[GGA-PBEsol] ordered Sn0.4Ge0.2Si0.4 (C2/m): shortest distance between two atoms other than H = 2.355 Å
[r2SCAN+D3(BJ)] Sn4PtS9Se (Cm), sheet, 1 layer thick (remark: doubtful): electron affinity = 4.9 eV
[r2SCAN+rVV10] Sr2TcO4 (I4/mmm), (001) face, thickness t = 19.2 Å: density of states within about 0.2 eV of the Fermi level = 0.316 states/eV per atom
[SOGGA11-X] ordered Al0.5Ga0.5PS3Se (P1) (remark: doubtful: it includes the strain energy of another functional's geometry): energy of mixing from AlPS3Se and GaPS3Se in the P1 structure = 0.048 meV/atom
[r2SCAN+SOC] La3Ag2Zn (P4/mmm), (110) face, thickness t = 5.3 Å: work function = 2.7 eV
[mTASK] SrMg2Ag4 (I4/mmm), (100) face, thickness t = 14.3 Å: work function = 3.3 eV
[HSE06+D3] SiBiTe3 (R-3), sheet, 3 layers thick: calculated band gap = 1.5 eV; vs measured: bulk SiBiTe3 (R-3): band gap = 0.25 eV (infrared absorption edge)
[r²SCAN] ScHfAu4 (C2/m), (010) face, thickness t = 8.8 Å: work function = 4.1 eV